## MgZn2S2Se [Cm, monoclinic], S(Se)× defect, 36-site supercell
HSE06 results
computed largest energy gap near the Fermi level: 3.260 eV
computed gap between the highest occupied and lowest unoccupied levels: 3.260 eV

## MgHgSe2 [P1, triclinic], Vac(Se)× defect (site 2 of 4), 32-site supercell
HSE06 results
computed largest energy gap near the Fermi level: 1.884 eV
computed gap between the highest occupied and lowest unoccupied levels: 1.884 eV

## zinc-blende InP [F-43m], Sc substituting for In, 1 in 16
DD-RSH-CAM results
computed largest energy gap near the Fermi level: 1.455 eV
computed gap between the highest occupied and lowest unoccupied levels: 1.455 eV
expt.: undoped InP (sphalerite, F-43m): band gap = 1.35 eV (at Γ)

## CdZn3Se3Te [R3m, rhombohedral], Ag(Cd) defect, 1 out of 4
HSE06 results
computed largest energy gap near the Fermi level: 1.577 eV
computed gap between the highest occupied and lowest unoccupied levels: 0.000 eV

## Mg3WO6 [R-3, rhombohedral]
HSE06 results
computed largest energy gap near the Fermi level: 4.814 eV
computed gap between the highest occupied and lowest unoccupied levels: 4.814 eV

## CdZn7SeTe7 [Pm, monoclinic], H(i)× defect, 32-site supercell
HSE06 results
computed largest energy gap near the Fermi level: 1.463 eV
computed gap between the highest occupied and lowest unoccupied levels: 0.000 eV

## LiLa2FeO6 [R-3], neutral La vacancy, 40-atom cell
HSE06 results
remark: not the ground state; doubtful
computed largest energy gap near the Fermi level: 1.401 eV

## HgZn3Te4 [P1, triclinic], Se(Te) defect (site 4 of 4), 1 out of 16
HSE06 results
computed largest energy gap near the Fermi level: 1.369 eV
computed gap between the highest occupied and lowest unoccupied levels: 1.369 eV

## Sn3O4 [Pbam]
HSE06 results
computed largest energy gap near the Fermi level: 1.684 eV
computed gap between the highest occupied and lowest unoccupied levels: 1.684 eV
expt.: Sn3O4 (phase not stated): band gap = 2.9 eV (approximate value)

## RbSr2O6I [R-3, rhombohedral]
PBEsol results
computed largest energy gap near the Fermi level: 2.617 eV
computed gap between the highest occupied and lowest unoccupied levels: 2.617 eV

## Cd5Hg3Te8 [P-4, tetragonal], S(Te) defect (next to 2 Cd and 2 Hg), doped with 12.5% sulfur
HSEsol results
computed largest energy gap near the Fermi level: 0.896 eV
computed gap between the highest occupied and lowest unoccupied levels: 0.896 eV

## zinc nitride [Ia-3, cubic]
HSE06 results
computed largest energy gap near the Fermi level: 0.938 eV
computed gap between the highest occupied and lowest unoccupied levels: 0.938 eV
expt.: Zn3N2 (cubic anti-bixbyite, Ia-3): band gap = 1.15 eV (film, optical transmittance and reflectance)

## Mn2RuC6N6 [P-31m], neutral Ru-on-Mn antisite, 30-atom cell
PBEsol results
computed largest energy gap near the Fermi level: 1.173 eV
computed gap between the highest occupied and lowest unoccupied levels: 1.173 eV

## KLaGeS4 [P2_1, monoclinic], Vac(Ge)× defect, 28-site supercell
mBEEF results
computed largest energy gap near the Fermi level: 1.909 eV
computed gap between the highest occupied and lowest unoccupied levels: 1.909 eV
expt.: undoped KLaGeS4 (P21): band gap = 3.34 eV

## wolframite-type MgMoO4 [P2/c], Sc substituting for Mg, 1 in 4
TASK results
computed largest energy gap near the Fermi level: 2.965 eV
computed gap between the highest occupied and lowest unoccupied levels: 0.023 eV
expt.: MgMoO4 (C2/m): optical gap = 4.97 eV (the energy at which the edge's Urbach tails converge, from 100 to 500 K, by optical absorption, on a single crystal)

## Li3HTeO4 [P21/m], Pb substituting for Li (site 1 of 2), 1 in 12
r2SCAN+D3(BJ) results
computed largest energy gap near the Fermi level: 2.407 eV
computed gap between the highest occupied and lowest unoccupied levels: 0.000 eV

## HfGe2SiO8 [C2/m, monoclinic]
HSE06 results
computed largest energy gap near the Fermi level: 4.402 eV
computed gap between the highest occupied and lowest unoccupied levels: 4.402 eV

## In7GaTe2Se6 [Pm], neutral Se vacancy (site 1 of 6), 32-atom cell
HSE06+D3(BJ) results
computed largest energy gap near the Fermi level: 0.645 eV
computed gap between the highest occupied and lowest unoccupied levels: 0.645 eV

## strontium pyroantimonate [Imma, orthorhombic]
HSE06 results
computed largest energy gap near the Fermi level: 3.401 eV
computed gap between the highest occupied and lowest unoccupied levels: 3.401 eV
expt.: band gap = 3.86 eV

## InAl7P2As6 [R3m, rhombohedral]
HSE06 results
computed largest energy gap near the Fermi level: 2.044 eV
computed gap between the highest occupied and lowest unoccupied levels: 2.044 eV

## BaMg2P2 [I4/mmm], neutral Ba vacancy, 45-atom cell
HSE06 results
computed largest energy gap near the Fermi level: 1.180 eV

## K3PtH5 [P4/mbm, tetragonal], Li(Pt) defect, 1 out of 4
r2SCANh results
computed largest energy gap near the Fermi level: 2.266 eV
computed gap between the highest occupied and lowest unoccupied levels: 1.528 eV
total spin moment m_s of the cell: 1 Bohr magnetons
largest single-site spin moment (m_max): 0.115 Bohr magnetons

## Hf2SnS4Se2 [Cm, monoclinic]
M06-HF results
computed largest energy gap near the Fermi level: 5.784 eV
computed gap between the highest occupied and lowest unoccupied levels: 5.784 eV

## CaLaCuSe2Te [Cmcm, orthorhombic], Vac(Ca)× defect, 36-site supercell
SG4 results
computed largest energy gap near the Fermi level: 1.004 eV
computed gap between the highest occupied and lowest unoccupied levels: 0.000 eV